First-principles data

When Pd3GaBiS2 (R-3m) (+3% biaxial strain in the (10-10) plane) is calculated with DFT-PBE, the density of states within about 0.2 eV of the Fermi level is 0.428 states/eV per atom, the energy relative to the unstrained cell is 7.557 meV/atom and the mean in-plane stress, positive in tension is 2.072 GPa.
We ran rev-vdW-DF2 on Li2IrCd (F-43m) and found that its density of states within about 0.2 eV of the Fermi level is 0.355 states/eV per atom and its mean Fermi velocity is 5.258 10⁵ m/s.
When TiCo2Al (Fm-3m) is measured, the ordered moment is 0.35 μB (for Co). We ran DFT-PBEsol on TiCo<sub>2</sub>Al (P4/mmm) and found that its density of states within about 0.2 eV of the Fermi level is 0.654 states/eV per atom, its mean Fermi velocity is 2.854 10⁵ m/s, its spin polarisation near the Fermi level is 18.98 % and its largest spin moment on one atom is 0.365 μB.
When HgPBr (Cm) (-1.5% biaxial strain in the (001) plane) is calculated with DFT (LDA), the density of states within about 0.2 eV of the Fermi level is 0.180 states/eV per atom, the mean Fermi velocity is 4.380 10⁵ m/s, the energy relative to the unstrained cell is 5.472 meV/atom and the mean in-plane stress, positive in tension is -2.231 GPa.
We ran MS2 on GeTa<sub>4</sub>C<sub>4</sub>Sn (P3m1) and found that its density of states within about 0.2 eV of the Fermi level is 0.280 states/eV per atom.
We ran TPSS on MoSiC<sub>2</sub> (R3m) (+2.4% biaxial strain in the (10-10) plane) and found that its density of states within about 0.2 eV of the Fermi level is 0.410 states/eV per atom and its mean Fermi velocity is 2.940 10⁵ m/s.
When CuPdNiGa (F-43m) (at 2.5 GPa) is calculated with LAK, the density of states within about 0.2 eV of the Fermi level is 0.516 states/eV per atom and the mean Fermi velocity is 5.745 10⁵ m/s.
We ran r2SCAN+rVV10 on NiAl2 (P-3m1) and found that its density of states within about 0.2 eV of the Fermi level is 0.392 states/eV per atom.
When EuNi<sub>2</sub>Ge<sub>2</sub> (I4/mmm) (-1.5% uniaxial strain along [110]) is calculated with DFT-PBE (remark: doubtful), the density of states within about 0.2 eV of the Fermi level is 1.317 states/eV per atom and the spin polarisation near the Fermi level is 45.15 %.
When CoAl<sub>3</sub> (P4/mmm) (-1.2% uniaxial strain along [100]) is calculated with WC, the density of states within about 0.2 eV of the Fermi level is 0.440 states/eV per atom and the mean Fermi velocity is 5.843 10⁵ m/s.
We ran rev-vdW-DF2 on NbWS2Se2 (P-6m2) (+3% biaxial strain in the (0001) plane) and found that its density of states within about 0.2 eV of the Fermi level is 0.460 states/eV per atom.
Experiment gives Rh (Fm-3m) a shear modulus of 150 GPa (fcc), a Young's modulus of 379 GPa (fcc, 293 K), a C11 of 413 GPa (fcc, 300 K) and a C12 of 194 GPa (fcc, 300 K). We ran DFT-PBE on face-centered cubic Rh and found that its density of states within about 0.2 eV of the Fermi level is 1.363 states/eV per atom, its mean Fermi velocity is 5.872 10⁵ m/s, its shear modulus (Hill average) is 153.3 GPa, its Young's modulus (Hill average) is 383.9 GPa, its elastic constant C11 is 411.9 GPa and its elastic constant C12 is 180.8 GPa.